Relaxed structures from a DFT study of Ir on Ti's site in BaTiO3 (R3m)

They can include metastable forms and reference structures, such as a clean host or a free molecule. Learned potentials proposed many of the starting structures, and made any amorphous part.

A periodic cell (Ba12IrO36Ti11, net moment 1 μB), relaxed in HSE06 with forces of up to 0.14 eV/Å left:
60
Lattice="-5.6797 6.5584 -4.6628 2.8399 8.198 4.6628 5.6797 6.5584 -4.6628" pbc="T T T"
Ba 0 13.121 -9.288
Ba 0.004 9.863 -6.997
O 1.465 12.265 -6.968
O -2.833 9.811 -6.889
O 2.853 9.77 -6.877
O -1.378 12.299 -6.909
O 0.02 14.744 -6.91
O 1.457 17.237 -6.894
Ir 0.009 13.114 -5.775
Ba -2.824 11.471 -4.681
Ba 2.841 11.471 -4.673
O -2.825 6.529 -4.575
O 1.392 9.025 -4.552
O 4.305 9.041 -4.553
O 0.024 11.464 -4.578
O 1.442 13.944 -4.576
O 1.391 18.862 -4.573
O 2.851 6.521 -4.549
O -1.363 9.05 -4.547
O 4.228 13.973 -4.547
O 2.838 16.346 -4.55
Ti 0.01 9.765 -3.568
Ti 5.686 9.831 -3.599
Ti 2.87 14.774 -3.591
Ba -2.86 8.184 -2.341
Ba 2.876 8.191 -2.335
Ba 0.002 13.114 -2.321
Ba 5.674 13.105 -2.34
O -1.36 5.774 -2.216
O 1.385 5.78 -2.211
O 0.01 8.203 -2.245
O -1.455 10.68 -2.231
O 1.456 10.683 -2.226
O 4.222 10.692 -2.221
O -2.835 13.084 -2.225
O 2.832 13.089 -2.227
O -1.384 15.601 -2.222
O 1.387 15.608 -2.228
O 4.285 15.582 -2.236
Ti 0.007 6.532 -1.272
Ti -2.836 11.486 -1.292
Ti 2.812 11.493 -1.268
Ti -0.008 16.392 -1.292
Ti 5.684 16.385 -1.279
Ba 5.676 9.842 -0.026
Ba 0.006 9.858 -0.015
Ba 2.835 14.732 -0.012
O 1.395 2.5 0.097
O 0.005 4.9 0.102
O 1.456 7.41 0.119
O 4.228 7.404 0.098
O 2.839 9.799 0.119
O -1.38 12.304 0.086
O 1.397 12.314 0.104
O 4.314 12.326 0.121
Ti 2.823 8.204 1.064
Ti 5.705 13.106 1.053
Ti -0.064 13.153 1.079
Ba 2.834 11.481 2.311
O 1.392 9.024 2.438

A periodic cell (Ba12IrO36Ti11, charge -1), relaxed in HSE06:
60
Lattice="-5.6797 6.5584 -4.6628 2.8399 8.198 4.6628 5.6797 6.5584 -4.6628" pbc="T T T"
Ba 0.001 13.119 -9.281
Ba 0 9.874 -6.993
O 1.465 12.266 -6.973
O -2.839 9.786 -6.891
O 2.842 9.781 -6.884
O 1.47 17.247 -6.895
Ir 0.003 13.117 -5.774
Ba 2.843 11.475 -4.666
O -2.827 6.528 -4.575
O 2.831 6.529 -4.575
O 4.283 9.047 -4.575
O 0.006 11.419 -4.559
O 1.462 13.971 -4.559
O 2.843 16.372 -4.551
O -1.383 9.029 -4.543
O 1.389 9.027 -4.543
O 4.223 13.973 -4.539
Ti 0.004 9.812 -3.579
Ti 5.678 9.772 -3.564
Ti 2.845 14.774 -3.595
O 4.221 5.711 -2.314
Ba -2.863 8.179 -2.336
Ba 2.867 8.189 -2.33
O 5.679 8.255 -2.312
Ba 0.007 13.111 -2.322
Ba 5.673 13.102 -2.334
O -1.377 5.765 -2.211
O 1.377 5.77 -2.214
O 0.002 8.173 -2.214
O -1.451 10.676 -2.23
O 1.454 10.681 -2.21
O 4.213 10.699 -2.217
O -2.828 13.089 -2.222
O 2.831 13.095 -2.215
O -1.385 15.587 -2.216
O 1.394 15.602 -2.227
O 4.286 15.598 -2.229
Ti -0.001 6.525 -1.254
Ti -2.835 11.482 -1.278
Ti -0.002 16.39 -1.277
Ti 5.684 16.389 -1.273
Ti 2.837 11.506 -1.241
Ba 2.842 4.913 -0.024
Ba 0.008 9.85 -0.012
Ba 5.672 9.85 -0.024
Ba 2.843 14.74 0.005
O 1.397 2.494 0.086
O -0.002 4.904 0.108
O 1.458 7.405 0.127
O 4.223 7.407 0.104
O 2.841 9.799 0.126
O -1.385 12.305 0.084
O 1.386 12.318 0.115
O 4.295 12.316 0.116
O 7.07 12.305 0.078
Ti 2.837 8.196 1.073
Ti 5.748 13.146 1.091
Ti -0.065 13.15 1.096
Ba 2.842 11.487 2.32
O 1.39 9.027 2.441

A periodic cell (Ba12IrO36Ti11, charge +5), relaxed in DD-RSH-CAM with forces of up to 0.19 eV/Å left:
60
Lattice="-5.6797 6.5584 -4.6628 2.8399 8.198 4.6628 5.6797 6.5584 -4.6628" pbc="T T T"
O -2.848 9.796 -6.88
O 1.432 17.228 -6.916
O 2.847 9.795 -6.843
O -1.293 12.372 -6.795
O 1.285 12.38 -6.796
O -0.017 14.593 -6.812
Ti 2.849 8.354 -5.765
Ir -0.007 13.117 -5.77
O 0.015 11.633 -4.717
O -1.28 13.833 -4.696
O 1.267 13.872 -4.723
O 1.425 9.04 -4.586
O 4.255 9.032 -4.583
Ba -2.87 11.43 -4.639
Ba 2.879 11.497 -4.634
O 4.189 13.971 -4.559
O -2.834 6.51 -4.527
O 2.845 6.507 -4.524
O -1.327 9.09 -4.529
O 2.817 16.327 -4.55
Ti 5.689 9.958 -3.638
Ti -0.014 9.641 -3.414
Ti 3.054 14.874 -3.443
Ba 2.825 17.993 -2.351
Ba -2.809 8.228 -2.332
O 0.013 8.21 -2.276
Ba 2.806 8.215 -2.303
O -1.427 10.675 -2.256
O 1.453 10.677 -2.279
O 4.234 10.656 -2.271
Ba -0.006 13.122 -2.275
O 2.819 13.064 -2.278
Ba 5.694 13.136 -2.326
O 4.259 15.586 -2.271
O -1.378 5.768 -2.219
O 1.375 5.77 -2.219
O -2.818 13.049 -2.221
O -1.376 15.566 -2.236
O 1.372 15.581 -2.239
Ti 0.004 6.476 -1.263
Ti -2.847 11.481 -1.288
Ti 2.845 11.48 -1.341
Ti -0.003 16.369 -1.312
Ba -0.003 9.869 0.004
Ba 5.681 9.898 0.023
O 4.282 12.302 0.05
Ba 2.843 14.743 -0.022
O -0.007 4.921 0.058
O 1.498 7.39 0.118
O 2.868 9.744 0.106
O -1.36 12.326 0.146
O 1.403 12.301 0.063
O 7.057 12.322 0.123
O 1.327 2.502 0.155
Ti 0.091 13.083 0.994
Ti 5.602 13.074 0.982
Ti 2.636 8.319 1.216
Ba 2.864 11.468 2.305
O 1.424 9.023 2.398
Ba 2.842 8.184 4.629

A periodic cell (Ba12IrO36Ti11, charge +4, net moment 1 μB), relaxed in DD-RSH-CAM with forces of up to 0.21 eV/Å left:
60
Lattice="-5.6797 6.5584 -4.6628 2.8399 8.198 4.6628 5.6797 6.5584 -4.6628" pbc="T T T"
O -2.854 9.787 -6.884
O -0.021 14.674 -6.855
O 1.443 17.23 -6.923
O 2.834 9.787 -6.845
O -1.318 12.348 -6.835
O 1.349 12.334 -6.848
Ti 2.827 8.342 -5.774
Ir 0.043 13.138 -5.837
O 1.317 13.882 -4.676
O 1.434 9.012 -4.574
O 4.257 9.033 -4.589
O 0.006 11.547 -4.639
Ba 2.885 11.505 -4.641
O -1.351 13.885 -4.636
O 4.218 13.972 -4.551
O -2.837 6.52 -4.538
O 2.843 6.505 -4.539
O -1.306 9.118 -4.539
O 2.826 16.321 -4.544
Ti 5.698 9.909 -3.633
Ti 3.03 14.853 -3.469
Ti -0.008 9.639 -3.396
Ba 2.827 18 -2.369
Ba -2.835 8.218 -2.32
O 0.012 8.202 -2.264
Ba 2.825 8.206 -2.315
O 1.436 10.683 -2.287
O 4.22 10.662 -2.26
O 2.822 13.061 -2.254
Ba 5.693 13.13 -2.325
O -1.383 15.559 -2.27
O 4.248 15.576 -2.27
O -1.367 5.773 -2.211
O 1.372 5.77 -2.214
O -1.424 10.663 -2.24
O -2.817 13.051 -2.212
Ba 0.005 13.123 -2.247
O 1.365 15.587 -2.23
Ti 0.007 6.473 -1.257
Ti -2.842 11.491 -1.295
Ti 2.847 11.473 -1.333
Ti -0.012 16.371 -1.328
Ba 2.794 4.866 0.022
Ba -0.009 9.877 0.018
Ba 5.704 9.901 -0.009
Ba 2.84 14.729 -0.028
O 1.337 2.497 0.126
O -0.005 4.906 0.072
O 1.54 7.391 0.115
O 2.837 9.789 0.111
O -1.365 12.319 0.124
O 1.381 12.317 0.084
O 4.286 12.31 0.068
O 7.054 12.31 0.109
Ti 0.05 13.1 1.006
Ti 5.624 13.085 0.994
Ti 2.643 8.352 1.222
Ba 2.849 11.486 2.302
O 1.414 9.025 2.399
Ba 2.835 8.185 4.648

A periodic cell (Ba12IrO36Ti11, charge +3, net moment 2 μB), relaxed in DD-RSH-CAM with forces of up to 0.13 eV/Å left:
60
Lattice="-5.6797 6.5584 -4.6628 2.8399 8.198 4.6628 5.6797 6.5584 -4.6628" pbc="T T T"
Ba 0.009 13.109 -9.314
Ba -0.006 9.858 -6.989
O -2.84 9.779 -6.888
O -1.366 12.316 -6.86
O 1.433 17.223 -6.916
O 2.857 9.774 -6.845
O 1.336 12.338 -6.839
O -0.003 14.646 -6.84
Ti 2.862 8.327 -5.781
Ir -0.05 13.081 -5.796
Ba -2.837 11.463 -4.662
O 2.843 6.504 -4.551
O 1.43 9.019 -4.586
O 4.262 9.021 -4.588
O 0.018 11.542 -4.637
Ba 2.857 11.479 -4.636
O -1.347 13.871 -4.646
O 1.358 13.906 -4.63
O 4.145 13.978 -4.56
O -2.824 6.524 -4.548
O -1.327 9.057 -4.541
O 2.838 16.36 -4.536
Ti 5.714 9.911 -3.625
Ti -0.019 9.694 -3.48
Ti 3.031 14.909 -3.436
Ba -2.837 8.216 -2.35
O 0.009 8.222 -2.277
Ba 2.847 8.2 -2.294
O 1.459 10.68 -2.253
O 4.227 10.673 -2.253
Ba -0.028 13.086 -2.294
Ba 5.686 13.131 -2.333
O 1.382 15.564 -2.272
O 4.271 15.588 -2.266
O -1.377 5.782 -2.213
O 1.361 5.783 -2.217
O -1.445 10.667 -2.248
O -2.831 13.043 -2.218
O 2.833 13.075 -2.234
O -1.371 15.574 -2.234
Ti 0.002 6.507 -1.272
Ti -2.853 11.478 -1.285
Ti 2.841 11.483 -1.329
Ti -0.003 16.364 -1.327
Ba 0.009 9.883 -0.011
Ba 5.659 9.874 -0.019
Ba 2.846 14.736 -0.011
O 1.345 2.503 0.12
O -0.008 4.903 0.079
O 1.461 7.409 0.121
O 2.851 9.767 0.119
O -1.361 12.328 0.126
O 1.389 12.319 0.102
O 4.298 12.307 0.085
O 7.056 12.309 0.096
Ti 0.049 13.118 1.012
Ti 5.651 13.086 0.996
Ti 2.671 8.299 1.179
Ba 2.859 11.481 2.308
O 1.439 9.011 2.398

A periodic cell (Ba12IrO36Ti11, charge +2, net moment 3 μB), relaxed in DD-RSH-CAM:
60
Lattice="-5.6797 6.5584 -4.6628 2.8399 8.198 4.6628 5.6797 6.5584 -4.6628" pbc="T T T"
Ba 0.004 13.115 -9.3
Ba -0.008 9.848 -6.996
O -2.849 9.81 -6.882
O 2.85 9.764 -6.864
O 1.446 17.247 -6.894
O -1.338 12.345 -6.812
O 1.348 12.344 -6.812
O 0.001 14.662 -6.813
Ir 0.002 13.115 -5.744
Ba -2.833 11.471 -4.66
Ba 2.835 11.481 -4.663
Ba 0.006 16.399 -4.666
O 2.839 6.509 -4.553
O 1.382 9.037 -4.572
O 4.292 9.033 -4.572
O 0.009 11.531 -4.595
O -1.377 13.912 -4.589
O 1.384 13.919 -4.592
O 4.207 13.98 -4.558
O -2.835 6.519 -4.534
O -1.356 9.065 -4.537
O 2.833 16.335 -4.54
Ti 5.677 9.899 -3.649
Ti 2.941 14.816 -3.551
Ti 0 9.709 -3.533
Ba -2.859 8.209 -2.333
O 0.004 8.208 -2.271
Ba 2.86 8.189 -2.334
Ba -0.002 13.121 -2.323
Ba 5.686 13.117 -2.345
O 4.277 15.578 -2.261
O -1.375 5.774 -2.22
O 1.368 5.782 -2.224
O -1.459 10.69 -2.225
O 1.466 10.672 -2.24
O 4.234 10.668 -2.248
O -2.835 13.077 -2.216
O 2.841 13.062 -2.238
O -1.38 15.597 -2.215
O 1.375 15.604 -2.221
Ti -0.002 6.525 -1.296
Ti -2.846 11.489 -1.299
Ti 2.847 11.467 -1.327
Ti -0.008 16.389 -1.301
Ti 5.691 16.424 -1.248
Ba -0.002 9.863 -0.03
Ba 2.841 14.742 -0.038
O 1.36 2.503 0.13
O -0.007 4.904 0.074
O 1.478 7.412 0.114
O 2.853 9.768 0.118
O -1.371 12.326 0.139
O 1.388 12.315 0.101
O 4.295 12.31 0.088
O 7.056 12.323 0.123
Ti 0.042 13.107 1.01
Ti 5.641 13.079 1.008
Ti 2.741 8.252 1.118
Ba 2.852 11.469 2.307
O 1.409 9.02 2.405

A periodic cell (Ba12IrO36Ti11, charge +1, net moment 2 μB), relaxed in DD-RSH-CAM with forces of up to 0.13 eV/Å left:
60
Lattice="-5.6797 6.5584 -4.6628 2.8399 8.198 4.6628 5.6797 6.5584 -4.6628" pbc="T T T"
Ba 0 13.115 -9.287
Ba 0.006 9.864 -6.996
O 2.841 9.743 -6.862
O -2.843 9.823 -6.889
O 1.428 12.316 -6.891
O 0.019 14.745 -6.9
O 1.458 17.251 -6.884
O -1.306 12.359 -6.797
Ir 0.026 13.127 -5.76
Ba -2.839 11.467 -4.656
Ba 2.852 11.476 -4.68
O -2.835 6.531 -4.565
O 1.385 9.018 -4.56
O 4.293 9.022 -4.577
O 0.027 11.454 -4.561
O 1.368 13.909 -4.616
O -1.429 13.963 -4.561
O 2.835 6.498 -4.539
O -1.362 9.054 -4.543
O 4.198 13.97 -4.543
O 2.831 16.329 -4.53
Ti 0.011 9.778 -3.59
Ti 5.694 9.828 -3.619
Ti 2.955 14.822 -3.522
Ba 5.692 13.099 -2.356
Ba -2.857 8.2 -2.333
Ba 2.869 8.197 -2.342
Ba -0.008 13.116 -2.322
O 4.262 15.563 -2.256
O -1.359 5.774 -2.214
O 1.392 5.766 -2.219
O 0.012 8.182 -2.242
O -1.466 10.691 -2.211
O 1.454 10.672 -2.226
O 4.206 10.688 -2.232
O -2.839 13.079 -2.212
O 2.815 13.077 -2.235
O -1.384 15.61 -2.218
O 1.37 15.604 -2.234
Ti 0.015 6.545 -1.297
Ti -2.838 11.494 -1.287
Ti 2.829 11.474 -1.312
Ti -0.012 16.396 -1.303
Ti 5.713 16.405 -1.253
Ba 5.683 9.831 -0.029
Ba 0.01 9.865 -0.029
Ba 2.824 14.753 -0.019
O 1.383 2.502 0.098
O 0.001 4.874 0.104
O 1.47 7.406 0.116
O 2.831 9.79 0.121
O -1.386 12.325 0.124
O 1.362 12.333 0.123
O 4.279 12.309 0.088
O 7.048 12.32 0.131
Ti 5.62 13.069 1.016
Ti -0.016 13.151 1.038
Ti 2.8 8.223 1.069
Ba 2.828 11.476 2.314
O 1.387 9.016 2.427

A periodic cell (Ba12IrO36Ti11, net moment 1 μB), relaxed in DD-RSH-CAM with forces of up to 0.21 eV/Å left:
60
Lattice="-5.6797 6.5584 -4.6628 2.8399 8.198 4.6628 5.6797 6.5584 -4.6628" pbc="T T T"
Ba 0 13.122 -9.286
Ba 0.004 9.866 -6.998
O 1.469 12.263 -6.968
O -2.834 9.805 -6.888
O 2.851 9.761 -6.875
O -1.371 12.301 -6.901
O 0.023 14.738 -6.904
O 1.46 17.243 -6.892
Ir 0.01 13.114 -5.775
Ba -2.819 11.472 -4.686
Ba 2.838 11.473 -4.68
O -2.828 6.525 -4.575
O 4.311 9.044 -4.55
O 0.025 11.459 -4.573
O 1.449 13.945 -4.57
O 2.851 6.513 -4.547
O 1.387 9.026 -4.548
O -1.357 9.052 -4.543
O 4.222 13.977 -4.544
O 2.838 16.34 -4.546
Ti 0.013 9.766 -3.572
Ti 5.687 9.84 -3.609
Ti 2.871 14.774 -3.594
Ba -2.864 8.183 -2.344
Ba 2.882 8.189 -2.337
Ba 0.001 13.113 -2.329
Ba 5.673 13.104 -2.344
O -1.353 5.779 -2.214
O 1.382 5.783 -2.209
O 0.012 8.2 -2.244
O -1.461 10.683 -2.226
O 1.46 10.684 -2.221
O 4.217 10.694 -2.217
O -2.837 13.079 -2.224
O 2.832 13.083 -2.223
O -1.38 15.605 -2.22
O 1.381 15.61 -2.225
O 4.288 15.582 -2.233
Ti 0.01 6.538 -1.279
Ti -2.837 11.487 -1.297
Ti 2.812 11.493 -1.275
Ti -0.008 16.393 -1.298
Ti 5.684 16.383 -1.285
Ba 5.676 9.835 -0.032
Ba 0.005 9.86 -0.019
Ba 2.832 14.732 -0.015
O 1.389 2.504 0.102
O 0.005 4.897 0.103
O 1.461 7.413 0.121
O 4.223 7.404 0.101
O 2.838 9.791 0.123
O -1.378 12.309 0.088
O 1.391 12.316 0.107
O 4.317 12.327 0.123
O 7.065 12.307 0.094
Ti 5.7 13.103 1.046
Ti 2.821 8.205 1.062
Ti -0.064 13.154 1.069
Ba 2.832 11.482 2.308
O 1.387 9.024 2.44

A periodic cell (Ba12IrO36Ti11, charge -1), relaxed in DD-RSH-CAM with forces of up to 0.19 eV/Å left:
60
Lattice="-5.6797 6.5584 -4.6628 2.8399 8.198 4.6628 5.6797 6.5584 -4.6628" pbc="T T T"
Ba 0.003 13.117 -9.281
Ba -0.001 9.88 -6.996
O 1.47 12.264 -6.975
O -2.838 9.778 -6.889
O 2.842 9.773 -6.881
O 1.476 17.251 -6.892
Ir 0.004 13.118 -5.774
Ba 2.839 11.476 -4.671
O -2.828 6.524 -4.574
O 2.833 6.523 -4.574
O 4.289 9.048 -4.573
O 0.006 11.411 -4.554
O 1.471 13.976 -4.554
O -1.377 9.031 -4.539
O 1.382 9.029 -4.538
O 4.219 13.976 -4.536
O 2.844 16.367 -4.547
Ti 0.003 9.809 -3.582
Ti 5.679 9.774 -3.573
Ti 2.849 14.777 -3.596
O 4.217 5.71 -2.316
Ba -2.868 8.178 -2.337
Ba 2.871 8.188 -2.332
O 5.679 8.261 -2.315
Ba 0.006 13.11 -2.333
Ba 5.672 13.099 -2.337
O -1.372 5.769 -2.209
O 1.371 5.773 -2.212
O 0.002 8.169 -2.211
O -1.456 10.678 -2.225
O 1.458 10.683 -2.206
O 4.206 10.702 -2.213
O -2.829 13.084 -2.22
O 2.831 13.091 -2.21
O -1.382 15.59 -2.214
O 1.391 15.604 -2.224
O 4.291 15.6 -2.224
Ti -0.001 6.526 -1.26
Ti -2.835 11.483 -1.282
Ti -0.002 16.389 -1.284
Ti 5.685 16.39 -1.276
Ti 2.837 11.506 -1.247
Ba 2.847 4.915 -0.03
Ba 5.672 9.845 -0.031
Ba 0.007 9.852 -0.016
Ba 2.841 14.739 0.003
O 1.392 2.495 0.088
O -0.003 4.9 0.11
O 1.462 7.407 0.13
O 4.215 7.41 0.108
O 2.839 9.792 0.13
O -1.381 12.309 0.085
O 1.383 12.32 0.119
O 4.298 12.319 0.119
O 7.067 12.308 0.08
Ti 2.833 8.197 1.072
Ti 5.748 13.146 1.084
Ti -0.065 13.152 1.087
Ba 2.843 11.488 2.318
O 1.385 9.028 2.443

A periodic cell (Ba12IrO36Ti11, charge +5), relaxed in DD-RSH-CAM with forces of up to 0.13 eV/Å left:
60
Lattice="-5.6797 6.5584 -4.6628 2.8399 8.198 4.6628 5.6797 6.5584 -4.6628" pbc="T T T"
O -2.857 9.789 -6.875
O 2.855 9.783 -6.85
O -0.02 14.629 -6.89
O 1.437 17.244 -6.908
O 1.371 12.329 -6.812
O -1.356 12.39 -6.848
Ti 2.845 8.353 -5.763
Ir 0.001 13.116 -5.772
O 0.013 11.558 -4.705
O 1.3 13.935 -4.676
O 1.432 9.024 -4.587
O 4.25 9.032 -4.591
Ba 2.907 11.477 -4.633
O -1.315 13.871 -4.616
O 4.209 13.968 -4.567
O 2.81 16.316 -4.564
O -2.807 6.51 -4.534
O 2.826 6.508 -4.549
O -1.317 9.116 -4.529
Ti 5.686 9.938 -3.626
Ti 3.062 14.865 -3.455
Ti -0.009 9.65 -3.411
Ba 2.822 17.963 -2.356
Ba -2.784 8.241 -2.344
O 0.01 8.213 -2.277
Ba 2.777 8.221 -2.318
O 4.23 10.643 -2.265
O 1.447 10.687 -2.292
O 2.814 13.058 -2.295
Ba 5.686 13.137 -2.323
O 4.255 15.584 -2.282
O -1.381 5.769 -2.212
O 1.381 5.776 -2.217
O -1.43 10.68 -2.235
O -2.81 13.053 -2.24
Ba -0.009 13.133 -2.232
O -1.38 15.572 -2.219
O 1.377 15.59 -2.233
Ti -2.851 11.482 -1.293
Ti 2.842 11.486 -1.34
Ti -0.004 16.363 -1.314
Ti 0.007 6.48 -1.249
Ba 2.782 4.853 0.024
Ba -0.003 9.874 0.014
Ba 5.689 9.932 0.042
O 4.273 12.303 0.047
Ba 2.842 14.746 -0.029
O -0.006 4.908 0.061
O 1.464 7.383 0.116
O 2.886 9.71 0.091
O 1.411 12.294 0.065
O 7.058 12.341 0.14
O 1.323 2.488 0.176
O -1.361 12.35 0.172
Ti 0.103 13.094 1.008
Ti 5.592 13.097 0.979
Ti 2.619 8.295 1.215
Ba 2.865 11.458 2.301
O 1.423 9.012 2.392
Ba 2.841 8.189 4.598
